Computed values

We ran PET-OMat-S (machine-learned potential) on In2BaSb in P4mm, no. 99 and found that its Voigt–Reuss–Hill shear modulus is 13.76 GPa, its modulus of elasticity (Hill average) is 34.27 GPa, its elastic stiffness constant C11 is 44.77 GPa, its elastic stiffness constant C12 is 21.92 GPa, its elastic stiffness constant C13 is 15.35 GPa and its elastic stiffness constant C33 is 22.93 GPa.
When PtTaSi (Pnma) is measured, the Debye temperature is 318 K (polycrystal, calorimetric, low-temperature specific heat). We ran PET-OMAD-S (machine-learned potential) on PtTaSi in Pnma, no. 62 and found that its Voigt–Reuss–Hill shear modulus is 69.42 GPa, its modulus of elasticity (Hill average) is 187.9 GPa, its ν_H is 0.354, its longitudinal sound speed in the polycrystalline material is 4.521 km/s, its S-wave velocity of the polycrystalline material is 2.151 km/s and its Θ_D (elastic) is 292.7 K.
When Ti2NiPd in P4mm is calculated with PET-OMat-S (machine-learned potential), the Voigt–Reuss–Hill shear modulus is 50.10 GPa, the modulus of elasticity (Hill average) is 133.4 GPa, the elastic stiffness constant C11 is 163.7 GPa, the elastic stiffness constant C12 is 111.3 GPa, the elastic stiffness constant C13 is 110.2 GPa and the elastic stiffness constant C33 is 199.4 GPa.
We ran PET-OMAD-S (machine-learned potential) on AlZnMg in P-62m, no. 189 and found that its Voigt–Reuss–Hill shear modulus is 26.60 GPa, its modulus of elasticity (Hill average) is 69.73 GPa, its elastic stiffness constant C11 is 95.46 GPa, its elastic stiffness constant C12 is 45.18 GPa, its elastic stiffness constant C13 is 45.74 GPa and its elastic stiffness constant C33 is 88.74 GPa.